Computed values

PET-OMat-S (machine-learned potential) predicts that Hf3ZrTi4Si8 (space group Pm) has a bulk modulus K of 146 GPa.
PET-OMAD-S (machine-learned potential) predicts that NbP (space group P6$_{3}$/mmc) has a bulk modulus K of 179 GPa. In experiments on NbP (I41md), the bulk modulus is 207 GPa (synchrotron XRD in a diamond anvil cell).
SevenNet-l3i5 (machine-learned potential) predicts that PdPt3Ge2Si2 (space group Pm) has a bulk modulus K of 141 GPa.
MACE-MPA-0 (machine-learned potential) gives PtNiGeSi (space group Pm) a bulk modulus K of 152 GPa.
PBEsol gives CdBe$_{5}$Se$_{6}$ (space group P3m1) a bulk modulus K of 72 GPa.
MACE-MPA-0 (machine-learned potential) gives KCeCo$_{2}$O$_{6}$ (space group P4/mmm) a bulk modulus K of 142 GPa.
PBE gives antiperovskite Sc$_{3}$TlC a bulk modulus K of 98 GPa.
PBE gives MgCd2O3 (space group P3m1) a bulk modulus K of 96 GPa.
rev-vdW-DF2 predicts that L12-ordered NiPd$_{3}$ has a bulk modulus K of 186 GPa.
BLYP predicts that ReO3-type ScF$_{3}$ has a bulk modulus K of 93 GPa. In experiments on it, the bulk modulus is 60 GPa (powder, high-pressure diffraction in silicone oil).
GFN1-xTB (tight binding) gives InP (space group P-6m2) a bulk modulus K of 88 GPa. Measurements on InP (F-43m) find a bulk modulus of 71 GPa (from measured elastic constants).
GFN1-xTB (tight binding) predicts that In$_{3}$P$_{2}$As (space group Imm2) has a bulk modulus K of 62 GPa.